Calculations on Zr2Ni (space group I4/mcm) (at 3 GPa) with EAM (force field) yield an average volume per atom of 17.4 Å³ per atom. Experiment gives Zr2Ni (I4/mcm) at ambient pressure a volume of 18.47 Å³/atom (diffraction).
Calculations on wurtzite BP (space group P6₃mc) (under biaxial strain of +0.8% in the (11-20) plane) with GFN1-xTB (tight binding) yield a hole conductivity effective mass (directional harmonic mean) of 0.291 m_e, a total energy per atom referenced to zero strain of 1.943 meV atom⁻¹ and an average in-plane stress (tensile positive) of 3.211 GPa.
Calculations on MoHfCN (space group P3m1) with r²SCAN yield an electronic DOS in a window of about ±0.2 eV centered on the Fermi energy of 0.361 states/eV per atom, a ⟨vF⟩ of 3.571 10⁵ m/s, a ħω_p (directional average) of 3.504 eV, an ab-plane unscreened plasma frequency of 4.218 eV, a Drude plasma frequency for light polarized along c of 1.124 eV and a direction-averaged ρλ of 16.33 10⁻¹⁶ Ω m².
With AM05, we obtain for AlCu₃ (space group Pm-3n) an electronic DOS in a window of about ±0.2 eV centered on the Fermi energy of 0.263 states/eV per atom.
Calculations on NaYS2 (space group R-3m) (on the lattice of NaInS2) with PET-OMAD-S (machine-learned potential) (remark: without LO-TO splitting) yield a top zone-centre optical mode of 292 cm^-1. In the lab, unstrained NaYS2 (R-3m) shows a highest zone-centre phonon of 279 cm⁻¹ (powder, Raman).
With GGA-PBEsol, we obtain for Al₂InN₃ (space group I-4m2) a ΔHf of -0.96 eV/atom.
With GGA-PBEsol, we obtain for BeCdSSe (space group P3m1) (remark: without LO-TO splitting) a top zone-centre optical mode of 572 cm^-1.
Calculations on layered CoLiO₂ (space group R-3m) (ε_biax = +1.5% in the (0001) plane, all other strains zero) with GGA-PBEsol (remark: without LO-TO splitting) yield a top zone-centre optical mode of 570 cm^-1. Experimentally, unstrained CoLiO2 (rhombohedral layered, R-3m) has a highest zone-centre phonon of 595 cm⁻¹ (Raman spectroscopy).
Calculations on CuNiCoMo (space group I-4m2) with GGA-PBEsol yield an electronic DOS in a window of about ±0.2 eV centered on the Fermi energy of 0.764 states/eV per atom, a ⟨vF⟩ of 2.862 10⁵ m/s, a G_Hill of 90.77 GPa, a Hill-averaged Young's modulus of 242.9 GPa, an elastic tensor component C11 of 324.9 GPa and an elastic tensor component C12 of 235.1 GPa.
Calculations on PtS (space group P4₂/mmc) (-0.75% axial strain in the [001] direction) with LDA (remark: doubtful) yield a hole conductivity effective mass (directional harmonic mean) of 0.327 m_e.
Calculations on K₄HBr₃ (space group Pm-3m) with rSCAN yield a conduction-band effective mass of 0.83 m_e.
With r²SCAN, we obtain for PdRuHfSi₂ (space group I-4m2) a ΔHf of -0.73 eV/atom.
With GGA-PBEsol, we obtain for rocksalt ScAs (space group Fm-3m) (under 4 GPa) an a-axis lattice constant of 5.339 angstrom, a mass density of 5.231 g cm⁻³, a nearest-neighbor distance averaged over all atoms of 2.670 angstrom, a shortest Sc nearest-neighbour distance of 2.670 angstrom, a longest Sc–X distance (X = first-shell neighbor) of 2.670 angstrom and a ΔV/V0 of -3.907 %. As measured, ScAs (rock salt (NaCl-type), Fm-3m) at ambient pressure has a = 5.464 Å (300 K, powder XRD).
With LDA (VWN), we obtain for ZnPt (space group P4/mmm) (with the lattice vectors of NiZn) an electronic DOS in a window of about ±0.2 eV centered on the Fermi energy of 0.175 states/eV per atom and a ⟨vF⟩ of 13.07 10⁵ m/s.
With rev-vdW-DF2, we obtain for Pt (space group Fm-3m) an electronic DOS in a window of about ±0.4 eV centered on the Fermi energy of 1.537 states/eV per atom.
With GGA-PBEsol, we obtain for hcp La (space group P63/mmc) (at 2 GPa) an electronic DOS in a window of about ±0.2 eV centered on the Fermi energy of 1.695 states/eV per atom, a ħω_p (directional average) of 5.798 eV, an ab-plane unscreened plasma frequency of 5.563 eV, a Drude plasma frequency for light polarized along c of 6.240 eV, a direction-averaged ρλ of 7.582 10⁻¹⁶ Ω m² and a basal-plane resistivity scaling figure of merit (ρ0λ) of 8.109 10⁻¹⁶ Ω m².